Calculated properties

Compound & Symmetry & System & Functional & Result & expt. \\
\hline
Cs2ZrCl6 & P-3m1 & +1.5% uniaxial strain along [1-100] & DFT-HSE06 & theoretical minimum direct band gap 5.063 eV; E(ε) − E(0) 0.412 meV per atom; σ$_{uniaxial}$ (tensile > 0) 0.262 GPa & Cs2ZrCl6 (Fm-3m): optical gap = 4.77 eV (nanostructure, UV-visible absorption onset) \\
trigonal TiSi$_{3}$C$_{4}$ & P3m1, No. 156 & at p = 7.5 GPa & DD-RSH-CAM & theoretical minimum direct band gap 2.228 eV & - \\
Zn4SSe3 & P3m1 & at 4.5 GPa & DFT-HSE06 & theoretical minimum direct band gap 2.704 eV & - \\
orthorhombic Al$_{2}$Te$_{5}$ & Cmc2$_{1}$, No. 36 & (001) biaxial strain, ε = +2% & mBEEF & theoretical minimum direct band gap 1.467 eV & - \\
rhombohedral Mg$_{2}$Cd$_{2}$S$_{3}$Te & R3m, No. 160 & - & r2SCAN+D3(BJ)-ATM+SOC & theoretical minimum direct band gap 0.501 eV & - \\
monoclinic Ga$_{2}$Si$_{2}$O$_{7}$ & C2/m, No. 12 & with the lattice vectors of In$_{2}$Si$_{2}$O$_{7}$ & PBEsol+D3 & theoretical minimum direct band gap 1.933 eV & - \\
Cd2Sn2SSe3 & Pmm2 & on the lattice of Pb2Sn2SSe3 & DFT-HSE06 & theoretical minimum direct band gap 1.047 eV & - \\
SrCaBi2O6 & R3 & - & DFT-HSE06 & theoretical minimum direct band gap 3.653 eV & - \\
rhombohedral bismuth(III) telluride & - & at p = 6 GPa & r2SCAN+D3(BJ) & theoretical minimum direct band gap 0.370 eV & Bi2Te3 (R-3m) at ambient pressure: smallest direct gap = 0.18 eV \\
trigonal SnAl$_{2}$BaO$_{6}$ & P$\bar{3}$m1, No. 164 & - & r2SCAN+rVV10 & theoretical minimum direct band gap 2.167 eV & - \\
InGaAl2P4 & P-4m2 & - & EV93 & theoretical minimum direct band gap 2.136 eV & - \\
triclinic W$_{2}$BiCuO$_{8}$ & P1, No. 1 & (001) biaxial strain, ε = -1% & DD-r2SCANH & theoretical minimum direct band gap 2.514 eV & unstrained W2BiCuO8 (P1): smallest direct gap = 1.95 eV (powder, optical absorption) \\
rhombohedral Ga$_{2}$Sc$_{2}$LuN$_{5}$ & R$\bar{3}$m, No. 166 & - & DFT-HSE06 & theoretical minimum direct band gap 2.722 eV & - \\
trigonal SrLi$_{2}$Se$_{2}$ & P$\bar{3}$m1, No. 164 & - & TASK & theoretical minimum direct band gap 5.101 eV & - \\
Li2ScGaTe4 & I-4 & - & vdW-DF3-opt1 & theoretical minimum direct band gap 1.522 eV & - \\
monoclinic InCl$_{2}$Br & C2/m, No. 12 & +3% shear, axes [010] and [001] & HISS & theoretical minimum direct band gap 5.147 eV & - \\